Calculated properties

Compound & Space group & Functional & Result & experiment \\
\hline
TlAlSi$_{2}$Te$_{6}$ & No. 5 & HSEsol & theoretical minimum direct band gap 1.73 eV; volumetric mass density 4.70 g/cc; E$_{hull}$ (compound itself excluded from the hull) 66 meV/atom & - \\
LuScF$_{6}$ & No. 225 & r²SCAN0 & theoretical minimum direct band gap 10.77 eV; volumetric mass density 3.92 g/cc; E$_{hull}$ (compound itself excluded from the hull) 37 meV/atom & - \\
SiHS & No. 43 & HSE & theoretical minimum direct band gap 4.52 eV & - \\
BaCaP$_{2}$Se$_{6}$ & No. 4 & HSE & theoretical minimum direct band gap 3.20 eV & - \\
CsTlPb$_{2}$F$_{6}$ & No. 146 & HSE & theoretical minimum direct band gap 5.44 eV & - \\
Cs$_{2}$Mo$_{6}$Te$_{3}$S$_{3}$ & No. 189 & HSE & theoretical minimum direct band gap 0.08 eV & - \\
KCd$_{2}$InCl$_{6}$ & No. 225 & HSE & theoretical minimum direct band gap 3.29 eV & - \\
SrThF$_{6}$ & No. 174 & PBE0 & theoretical minimum direct band gap 10.08 eV; volumetric mass density 5.44 g/cc; E$_{hull}$ (compound itself excluded from the hull) -4 meV/atom & - \\
Fr5Zr2Br2F11 & C2/m & HSE & theoretical minimum direct band gap 5.09 eV & - \\
Cs2BiClF4 & P4/mmm & HSE & theoretical minimum direct band gap 4.59 eV & - \\
NaLu$_{2}$TaO$_{4}$F$_{4}$ & No. 82 & HSE & theoretical minimum direct band gap 7.11 eV & - \\
MnHfO$_{3}$ & No. 62 & r²SCAN+U & theoretical minimum direct band gap 4.00 eV & - \\
BaSn$_{3}$S$_{4}$ & No. 6 & HSE & theoretical minimum direct band gap 1.65 eV & - \\
LaTiTaO$_{6}$ & No. 149 & HSE & theoretical minimum direct band gap 5.32 eV & - \\
K$_{2}$MgS$_{2}$ & No. 72 & HSE & theoretical minimum direct band gap 4.15 eV & - \\
SnBr$_{2}$ & No. 95 & HSE & theoretical minimum direct band gap 1.73 eV & SnBr2 (Pnma): band gap = 3.4 eV \\
Ba$_{2}$MnIF$_{5}$ & No. 12 & HSE & theoretical minimum direct band gap 5.19 eV; volumetric mass density 5.02 g/cc & - \\
Li$_{2}$MnSeS & No. 24 & HSE & theoretical minimum direct band gap 3.81 eV & - \\
LuPO$_{4}$ & No. 125 & HSE & theoretical minimum direct band gap 6.62 eV & LuPO4 (I41/amd): optical gap = 8.6 eV (host exciton creation energy) \\
LaSiP$_{3}$ & No. 4 & HSE & theoretical minimum direct band gap 1.15 eV & - \\
NaNbO$_{3}$ & No. 161 & r²SCANh & theoretical minimum direct band gap 4.19 eV; volumetric mass density 4.58 g/cc; E$_{hull}$ (compound itself excluded from the hull) -51 meV/atom & NaNbO3 (Pbcm): smallest direct gap = 4.45 eV (295 K, spectroscopic ellipsometry); NaNbO3 (orthorhombic, Pbcm): density = 4.55 g/cm³ \\
CaSO4 & P42/mcm & HSE & theoretical minimum direct band gap 6.52 eV & - \\
RuTeSe & Pmn21 & HSE & theoretical minimum direct band gap 1.63 eV & - \\
AlHTe & No. 148 & HSE & theoretical minimum direct band gap 3.81 eV & - \\